Simulation summary

| formula | symmetry | case | theory | remark | result | measured |
|---|---|---|---|---|---|---|
| KNaBi2Hf4O12 | Pmm2 | - | DFT (PBEsol) | - | formation energy -2.77 eV per atom | - |
| FeNi$_{3}$ | - | (111)-oriented slab, ~10 Å thick | LDA (VWN) | - | density of states within about 0.2 eV of the Fermi level 0.927 states/eV per atom; spin polarisation near the Fermi level -60.22 %; largest spin moment on one atom 2.909 μB | - |
| Cd$_{2}$MgTe$_{3}$ | P3m1, #156 | - | HSE06@PBE | - | calculated smallest direct gap 1.682 eV | - |
| β-quartz GeO$_{2}$ | P6$_{2}$22, #180 | - | DFT (PBE) | doubtful: it includes the strain energy of another functional's geometry | formation energy -1.48 eV per atom | GeO2 (phase not stated): formation enthalpy = -536.8 kJ/mol (298 K) |
| GaLa$_{3}$ | Pm$\bar{3}$m, #221 | - | DFT (PBE) | - | density of states within about 0.2 eV of the Fermi level 1.339 states/eV per atom; mean Fermi velocity 3.141 10⁵ m/s | - |
| 3R-WS$_{2}$ | R3m, #160 | - | HSE06 hybrid DFT | - | calculated smallest direct gap 2.421 eV | smallest direct gap = 2.06 eV (3R, 77 K, A exciton transition energy, exciton binding not added) |
| AlInS$_{3}$ | R$\bar{3}$, #148 | silicon-on-aluminum substitution, site fraction 1/6 | DFT (PBEsol) | - | lattice constant a 6.258 Å; lattice constant c 17.19 Å; mean distance from the doped site to its 6 nearest neighbours 2.368 Å; change in volume per atom 0.138 % | - |
| Ge$_{5}$Si | P3m1, #156 | neutral germanium-on-silicon antisite, calculated in a cell of 24 atoms | HSE06@PBE | doubtful: the step to a band edge, which was taken from another method's bands, may not hold here | calculated widest gap near the Fermi level 0.832 eV; calculated gap between filled and empty levels 0.832 eV | - |
| HfZrO4 | P21 | (001) surface, 5.3 Å film | MACE-MPA-0 (machine-learned potential) | - | surface energy 1.95 J/m² | - |
| NbSe$_{2}$ | P6$_{3}$/mmc, #194 | nanosheet, 1 monolayer | DFT-LDA | - | work function 5.80 eV | NbSe2 (P63/mmc): work function = 5.9 eV |
| L21 Ni$_{2}$MnGe | - | (110)-oriented surface, d$_{slab}$ = 6.1 Å | DFT (PBEsol) | - | surface energy 1.61 J/m² | - |
| zinc blende GaN | - | (110)-oriented surface, d$_{slab}$ = 11.2 Å | BLYP | - | electron affinity 4.24 eV | GaN (P63mc): electron affinity = 4.1 eV |